crystal, space group, system, theory, volume [Å³ per atom], observed
tetragonal HfVCd, No. 107, -, PBEsol, 18.0, -
ZrNb7N8, C2/m, -, PBE, 11.0, -
Bi3SbTe6, R3m, -3% biaxial strain in the (0001) plane, LDA, 31.8, -
ideal β-cristobalite germanium dioxide, No. 227, -, r2SCAN+D3(BJ), 21.0, GeO2 (P42/mnm): volume 9.23 Å³/atom (diffraction)
orthorhombic ordered Sn0.5Si0.5O2, No. 65, -, r²SCAN, 9.8, -
tetragonal Sr2TiMoO6, No. 87, -4.5% uniaxial strain along [100], PBE, 12.3, -
trigonal ordered In0.5Ga0.5As, No. 156, +0.8% biaxial strain in the (0001) plane, MACE-MPA-0 (machine-learned potential), 27.2, -
orthorhombic LiBiSeTe, No. 31, -, PBEsol, 26.8, -
Ga3AlN4, Pm, Pm order with 38% unlike pairs, PBE+D3(BJ), 11.3, -
triclinic Mg2Zn2S3Se, No. 1, P1 order with 67% unlike pairs, PET-OMat-S (machine-learned potential), 22.5, -
CaMgMn2Bi4, Pmm2, -, r²SCAN, 27.4, -
NiCu3, R-3m, +2% biaxial strain in the (0001) plane, LDA, 10.8, -
AlB2-type calcium disilicide, -, -, PBEsol, 19.8, CaSi2 (P-3m1): volume 22.25 Å³/atom (diffraction)
rocksalt tin telluride, -, +3% biaxial strain in the (001) plane, PBE, 34.7, unstrained SnTe (Fm-3m): volume 31.55 Å³/atom (diffraction)
hexagonal Zr6AlSiC4, No. 187, -, PBEsol, 15.2, -
tetragonal LaFe9Ga4C, No. 140, -, PBE, 13.5, -
Co, Fm-3m, spins alternating (001) planes, r²SCAN, 11.1, Co (Fm-3m): volume 11.13 Å³/atom (diffraction)
W3MoSe3Te5, Pm, -, PBE+D3(BJ), 23.1, -
tetragonal AgCu11Al4, No. 115, -, PET-OMAD-S (machine-learned potential), 12.3, -
tetragonal Cd2HfSnO6, No. 87, -, MACE-MPA-0 (machine-learned potential), 12.9, -
trigonal ordered Mg0.5Zn0.5O, No. 156, -1.5% biaxial strain in the (11-20) plane, rigid-ion Morse (force field), 11.7, -
zincblende cadmium sulfide, No. 216, -0.75% biaxial strain in the (111) plane, PBE, 25.8, unstrained CdS (F-43m): volume 24.81 Å³/atom (diffraction)
InTe, P63/mmc, -, LDA, 34.5, InTe (Fm-3m): volume 29.22 Å³/atom (diffraction)
SnHgSeTe, Pmm2, -1% uniaxial strain along [001], MACE-MPA-0 (machine-learned potential), 30.7, -
alpha-Sn, Fd-3m, at 0.5 GPa, r²SCAN, 35.0, Sn (Fd-3m) at ambient pressure: volume 34.19 Å³/atom (diffraction)
cubic manganese selenide, No. 216, no spin, r²SCAN, 18.4, MnSe (F-43m): volume 24.64 Å³/atom (diffraction)
AlB3As4, Pmm2, -, GFN1-xTB (tight binding), 17.8, -
monoclinic Ti5CN4, No. 12, -, PBEsol, 9.4, -
monoclinic ZrMo5N6, No. 12, +1.6% biaxial strain in the (001) plane, PET-OMAD-S (machine-learned potential), 10.4, -
orthorhombic bismuth oxide, No. 43, -1% biaxial strain in the (010) plane, PET-MAD-S 1.6 (machine-learned potential), 17.2, unstrained Bi2O3 (P-421c): volume 16.88 Å³/atom (diffraction)
rhombohedral Pt4Au3, No. 160, +3% uniaxial strain along [0001], PET-OMat-S (machine-learned potential), 16.7, -
rhombohedral Li2Co3VO8, No. 166, -, MACE-MPA-0 (machine-learned potential), 9.7, -